Computed values

compound	space group	system	observed	theory	remark	result
pyrite-type PtSb2	Pa-3	-	volume = 22.28 Å³/atom (diffraction)	r2SCAN	-	volume 23 Å³/atom
Ba₂O₇Ta₂	Fd3̄m, #227	-	-	revTPSS	-	mean electron mass 0.80 m_e
As₄Cl₃P₃	Pc, #7	under biaxial strain of +2.25% in the (001) plane	-	PBE+D3(BJ)	-	volume 25 Å³/atom
Si₅Sn	P2/m, #10	-	-	GFN1-xTB (tight binding)	-	elastic Debye temperature 408.6 K
CMoNTi₂W	Imm2, #44	under biaxial strain of +1.5% in the (001) plane	-	optB88-vdW	-	calculated band gap 0.0 eV
MgScYO4	Aem2	at 6 GPa	-	PBE0	-	calculated smallest direct gap 6.082 eV
Au₂Cl₃Cs	Cmcm, #63	-	-	PET-MAD-S 1.6 (machine-learned potential)	without LO-TO splitting	top optical phonon 273 cm-1
CoTi	Pm3̄m, #221	at p = 8 GPa	-	WC	doubtful	net moment 0.3 μB/atom
Be₃O₄V	Pm3̄m, #221	-	-	PBEsol	-	shear modulus (Hill average) 109.0 GPa; Young's modulus (Hill average) 282.0 GPa; highest zone-centre vibration of the computed cell 800.6 cm⁻¹; largest spin moment on one atom 1.745 μB; Poisson's ratio (Hill average) 0.293; longitudinal speed of sound in a polycrystal 9.595 km/s
AlAs₆Ga₅	P3m1, #156	-	-	PBE	-	calculated band gap 0.3 eV
GeV3C3Sn	Pmm2	-	-	r2SCAN	-	density of states within about 0.2 eV of the Fermi level 0.479 states/eV per atom
Ce2CuS4	I4/mmm	-	-	PBEsol	-	density of states within about 0.2 eV of the Fermi level 1.840 states/eV per atom; spin polarisation near the Fermi level 94.41 %; largest spin moment on one atom 0.769 μB